Simulation summary

At the SevenNet-l3i5 (machine-learned potential) level, Mg6S3Se2Te (P4/mmm) shows a modulus of rigidity (Hill average) of 35.74 GPa, a Young's modulus (Voigt–Reuss–Hill average) of 90.51 GPa, an elastic modulus C11 of 114.4 GPa, an elastic modulus C12 of 40.28 GPa, an elastic modulus C13 of 40.19 GPa and an elastic modulus C33 of 110.4 GPa. At the SevenNet-l3i5 (machine-learned potential) level, Sc₂GeSiO₇ (Cm) shows a modulus of rigidity (Hill average) of 59.58 GPa, a Young's modulus (Voigt–Reuss–Hill average) of 157.5 GPa, a Poisson's ratio from the Hill-averaged bulk and shear moduli of 0.322, a longitudinal sound speed in the polycrystalline material of 7.818 km/s, a transverse acoustic velocity v_T in polycrystalline form of 4.009 km/s and an elastic Debye temperature θ_D of 578.8 K. According to MACE-MPA-0+D3(BJ) (machine-learned potential), WMoS₂Te₂ (P-6m2) has a modulus of rigidity (Hill average) of 30.70 GPa, a Young's modulus (Voigt–Reuss–Hill average) of 74.58 GPa, an elastic modulus C11 of 145.6 GPa, an elastic modulus C12 of 26.81 GPa, an elastic modulus C13 of 7.74 GPa and an elastic modulus C33 of 59.27 GPa. At the GFN1-xTB (tight binding) level, Cu (Fm-3m) shows a modulus of rigidity (Hill average) of 19.02 GPa, a Young's modulus (Voigt–Reuss–Hill average) of 52.44 GPa, an elastic modulus C11 of 87.64 GPa, an elastic modulus C12 of 64.15 GPa and an elastic modulus C44 of 26.28 GPa. Experiment gives it a shear modulus of 46 GPa (99.90% pure), a Young's modulus of 117 GPa (fcc), a C11 of 171 GPa (single crystal, 298 K), a C12 of 121.4 GPa (fcc) and a C44 of 75.46 GPa (fcc, 300 K, resonant ultrasound spectroscopy). According to MACE-MPA-0 (machine-learned potential), Ga₂TaNbO₈ (I-4m2) has a modulus of rigidity (Hill average) of 73.03 GPa, a Young's modulus (Voigt–Reuss–Hill average) of 197.0 GPa, an elastic modulus C11 of 411.5 GPa, an elastic modulus C12 of 99.48 GPa, an elastic modulus C13 of 129.0 GPa and an elastic modulus C33 of 421.3 GPa. According to r2SCAN+D4, NaCl-type LaSb has a modulus of rigidity (Hill average) of 33.39 GPa, a Young's modulus (Voigt–Reuss–Hill average) of 83.68 GPa, an elastic modulus C11 of 136.7 GPa, an elastic modulus C12 of 16.30 GPa, an elastic modulus C44 of 22.02 GPa and a Poisson's ratio from the Hill-averaged bulk and shear moduli of 0.253. At the PBE+U level, zinc blende ZnSe shows a modulus of rigidity (Hill average) of 27.96 GPa, a Young's modulus (Voigt–Reuss–Hill average) of 72.11 GPa, an elastic modulus C11 of 101.5 GPa, an elastic modulus C12 of 25.44 GPa, an elastic modulus C13 of 45.17 GPa and an elastic modulus C33 of 80.07 GPa. When it is measured, the shear modulus is 29 GPa (polycrystal, 298 K), the Young's modulus is 67 GPa (zincblende), the C11 is 80.96 GPa (cubic, single crystal, 298 K, constant E) and the C12 is 49.8 GPa (298 K). According to MACE-MPA-0 (machine-learned potential), FePt₂Ni (P4/mmm) (remark: not the ground state) has a modulus of rigidity (Hill average) of 91.15 GPa, a Young's modulus (Voigt–Reuss–Hill average) of 239.9 GPa, an elastic modulus C11 of 338.3 GPa, an elastic modulus C12 of 186.9 GPa, an elastic modulus C13 of 175.6 GPa and an elastic modulus C33 of 241.2 GPa. At the SevenNet-0 (machine-learned potential) level, FeCoNi₂ (Pmmm) shows a modulus of rigidity (Hill average) of 50.99 GPa, a Young's modulus (Voigt–Reuss–Hill average) of 136.7 GPa, a Poisson's ratio from the Hill-averaged bulk and shear moduli of 0.340, a longitudinal sound speed in the polycrystalline material of 4.896 km/s, a transverse acoustic velocity v_T in polycrystalline form of 2.411 km/s and an elastic Debye temperature θ_D of 362.5 K. According to PBEsol+D3(BJ), Ga₃PAs₂ (P3m1) has a modulus of rigidity (Hill average) of 46.00 GPa, a Young's modulus (Voigt–Reuss–Hill average) of 115.0 GPa, an elastic modulus C11 of 146.8 GPa, an elastic modulus C12 of 46.43 GPa and an elastic modulus C13 of 37.07 GPa. At the SevenNet-l3i5 (machine-learned potential) level, Ga₅AlN₆ (Cm) shows a modulus of rigidity (Hill average) of 97.50 GPa, a Young's modulus (Voigt–Reuss–Hill average) of 246.9 GPa, a Poisson's ratio from the Hill-averaged bulk and shear moduli of 0.266, a theoretical Vickers hardness (H_v, empirical model) of 14.72 GPa, a longitudinal sound speed in the polycrystalline material of 7.449 km/s and a transverse acoustic velocity v_T in polycrystalline form of 4.206 km/s. At the PET-MAD-S 1.6 (machine-learned potential) level, CaWO₄ (I4₁/amd) shows a modulus of rigidity (Hill average) of 30.33 GPa, a Young's modulus (Voigt–Reuss–Hill average) of 80.74 GPa, an elastic modulus C11 of 153.6 GPa, an elastic modulus C12 of 34.71 GPa, an elastic modulus C13 of 46.64 GPa and an elastic modulus C33 of 154.7 GPa. Experiment gives CaWO4 (I41/a) a shear modulus of 37 GPa and a Young's modulus of 96 GPa. At the PET-OMAD-S (machine-learned potential) level, SiC (Imm2) shows a modulus of rigidity (Hill average) of 116.3 GPa, a Young's modulus (Voigt–Reuss–Hill average) of 288.1 GPa, a Poisson's ratio from the Hill-averaged bulk and shear moduli of 0.238, a longitudinal sound speed in the polycrystalline material of 10.69 km/s, a transverse acoustic velocity v_T in polycrystalline form of 6.264 km/s and an elastic Debye temperature θ_D of 923.3 K. Experiment gives SiC (3C, F-43m) a Debye temperature of 1200 K (300 K). Experiment gives SiC (phase not stated) a shear modulus of 181 GPa (sublimed, 3.157 g/cm3), a Young's modulus of 470 GPa (platelets), a Poisson's ratio of 0.14 (ceramic) and a transverse speed of sound of 7640 m/s (ceramic, density 3.1 g/cm3, acoustic microscopy pulse echo). Experiment gives SiC (α, P63mc) a longitudinal speed of sound of 12200 m/s (ceramic). At the GFN1-xTB (tight binding) level, GaB₃P₄ (Amm2) (Ima2 atomic arrangement) shows a modulus of rigidity (Hill average) of 74.26 GPa, a Young's modulus (Voigt–Reuss–Hill average) of 184.6 GPa, a largest normal-mode wavenumber at the simulation cell's Brillouin-zone center of 708.8 cm-1 and an E − E(P-43m ordering) of 21.82 meV atom⁻¹. At the rigid-ion Morse (force field) level, Mg5Zn2O7 (R-3m) shows a modulus of rigidity (Hill average) of 104.0 GPa, a Young's modulus (Voigt–Reuss–Hill average) of 260.3 GPa, an elastic modulus C11 of 315.8 GPa, an elastic modulus C12 of 106.1 GPa, an elastic modulus C13 of 100.8 GPa and an elastic modulus C33 of 321.2 GPa. At the MACE-MPA-0 (machine-learned potential) level, Sn2GeSiO8 (I-4) shows a modulus of rigidity (Hill average) of 48.81 GPa, a Young's modulus (Voigt–Reuss–Hill average) of 134.9 GPa, an elastic modulus C11 of 358.8 GPa, an elastic modulus C12 of 202.7 GPa, an elastic modulus C13 of 131.9 GPa and an elastic modulus C33 of 196.8 GPa. At the PET-MAD-S 1.6 (machine-learned potential) level, ZrN (Fm-3m) (at the lattice parameters of InN) shows a modulus of rigidity (Hill average) of 124.2 GPa, a Young's modulus (Voigt–Reuss–Hill average) of 307.8 GPa, an elastic modulus C11 of 425.9 GPa, an elastic modulus C12 of 82.15 GPa and an elastic modulus C44 of 99.70 GPa. When unstrained ZrN (Fm-3m) is measured, the C11 is 471 GPa (295 K, neutron scattering) and the C12 is 88 GPa (295 K, neutron scattering). When unstrained ZrN (fcc, Fm-3m) is measured, the Young's modulus is 510 GPa. When unstrained ZrN (rock salt, Fm-3m) is measured, the shear modulus is 153 GPa (average shear modulus) and the C44 is 138 GPa. According to PET-OMat-S (machine-learned potential), Mg₃Al (Pm-3m) has a modulus of rigidity (Hill average) of 19.98 GPa, a Young's modulus (Voigt–Reuss–Hill average) of 50.41 GPa, an elastic modulus C11 of 56.48 GPa, an elastic modulus C12 of 24.67 GPa, an elastic modulus C44 of 23.26 GPa and a Poisson's ratio from the Hill-averaged bulk and shear moduli of 0.262. At the SevenNet-0 (machine-learned potential) level, Ba₂HfPbO₆ (P4/mmm) shows a modulus of rigidity (Hill average) of 73.54 GPa, a Young's modulus (Voigt–Reuss–Hill average) of 183.6 GPa, an elastic modulus C11 of 219.1 GPa, an elastic modulus C12 of 84.21 GPa, an elastic modulus C13 of 63.15 GPa and an elastic modulus C33 of 236.6 GPa. According to PET-MAD-S 1.6 (machine-learned potential), TaP (P-62m) has a modulus of rigidity (Hill average) of 51.27 GPa, a Young's modulus (Voigt–Reuss–Hill average) of 137.4 GPa, an elastic modulus C11 of 180.5 GPa, an elastic modulus C12 of 126.5 GPa, an elastic modulus C13 of 108.9 GPa and an elastic modulus C33 of 240.4 GPa. At the MACE-MPA-0 (machine-learned potential) level, AuCuSi₄Sn₄ (C2) shows a modulus of rigidity (Hill average) of 12.72 GPa and a Young's modulus (Voigt–Reuss–Hill average) of 35.68 GPa. At the PET-MAD-S 1.6 (machine-learned potential) level, ordered AlAs₀.₅Sb₀.₅ (P-4m2) (at the lattice parameters of Ga₂AsSb) shows a modulus of rigidity (Hill average) of 33.37 GPa, a Young's modulus (Voigt–Reuss–Hill average) of 84.70 GPa, an elastic modulus C11 of 111.2 GPa, an elastic modulus C12 of 25.40 GPa, an elastic modulus C13 of 46.38 GPa and an elastic modulus C33 of 91.32 GPa. At the PET-OMAD-S (machine-learned potential) level, W₃NbO₈ (P2/m) shows a modulus of rigidity (Hill average) of 124.9 GPa and a Young's modulus (Voigt–Reuss–Hill average) of 325.3 GPa. According to MACE-MPA-0 (machine-learned potential), PtCd₂ (Fm-3m) has a modulus of rigidity (Hill average) of 14.23 GPa, a Young's modulus (Voigt–Reuss–Hill average) of 40.20 GPa, an elastic modulus C11 of 92.26 GPa, an elastic modulus C12 of 68.78 GPa and an elastic modulus C44 of 16.18 GPa. At the MACE-MPA-0 (machine-learned potential) level, Ba₃ZrHf₂O₉ (P-3m1) shows a modulus of rigidity (Hill average) of 92.86 GPa, a Young's modulus (Voigt–Reuss–Hill average) of 232.5 GPa, an elastic modulus C11 of 276.5 GPa, an elastic modulus C12 of 92.39 GPa, an elastic modulus C13 of 99.06 GPa and an elastic modulus C33 of 269.6 GPa. According to DFT (PBEsol), Sc₂YAlN₄ (P4/mmm) has a modulus of rigidity (Hill average) of 144.3 GPa, a Young's modulus (Voigt–Reuss–Hill average) of 346.6 GPa, an elastic modulus C11 of 377.7 GPa, an elastic modulus C12 of 73.36 GPa, an elastic modulus C13 of 110.0 GPa and an elastic modulus C33 of 399.3 GPa. At the PET-OMat-S (machine-learned potential) level, VFe₇B₄ (Cmm2) shows a modulus of rigidity (Hill average) of 130.3 GPa, a Young's modulus (Voigt–Reuss–Hill average) of 321.0 GPa, a Poisson's ratio from the Hill-averaged bulk and shear moduli of 0.232, a longitudinal sound speed in the polycrystalline material of 7.132 km/s, a transverse acoustic velocity v_T in polycrystalline form of 4.214 km/s and an elastic Debye temperature θ_D of 664.6 K. According to PET-OMat-S (machine-learned potential), CdZn₂S₃ (P6₃mc) has a modulus of rigidity (Hill average) of 26.11 GPa, a Young's modulus (Voigt–Reuss–Hill average) of 68.53 GPa, an elastic modulus C11 of 93.61 GPa, an elastic modulus C12 of 44.66 GPa, an elastic modulus C13 of 37.54 GPa and an elastic modulus C33 of 123.2 GPa. According to PET-OMAD-S (machine-learned potential), SrCu₂TiSe₄ (Ama2) has a modulus of rigidity (Hill average) of 16.90 GPa and a Young's modulus (Voigt–Reuss–Hill average) of 44.69 GPa. According to SevenNet-0 (machine-learned potential), Pb₃MgO₄ (P4/mmm) (remark: doubtful: the cell is unstable against strain in DFT) has a modulus of rigidity (Hill average) of 12.84 GPa, a Young's modulus (Voigt–Reuss–Hill average) of 35.20 GPa, an elastic modulus C11 of 135.3 GPa, an elastic modulus C12 of 50.66 GPa, an elastic modulus C13 of 21.66 GPa and an elastic modulus C33 of 38.94 GPa. According to rigid-ion Morse (force field), Sr₂CaTi₂O₇ (I4mm) has a modulus of rigidity (Hill average) of 70.02 GPa, a Young's modulus (Voigt–Reuss–Hill average) of 180.4 GPa, an elastic modulus C11 of 223.4 GPa, an elastic modulus C12 of 95.31 GPa, an elastic modulus C13 of 104.0 GPa and an elastic modulus C33 of 225.2 GPa. According to PBE+rVV10L, rock salt AlN has a modulus of rigidity (Hill average) of 219.3 GPa, a Young's modulus (Voigt–Reuss–Hill average) of 511.3 GPa, an elastic modulus C11 of 433.0 GPa, an elastic modulus C12 of 165.9 GPa and an elastic modulus C44 of 305.8 GPa. Experimentally, AlN (P63mc) has a shear modulus of 137 GPa (ceramic, 298 K). Experimentally, AlN (phase not stated) has a Young's modulus of 320 GPa (ceramic, density 3.0 g/cm3).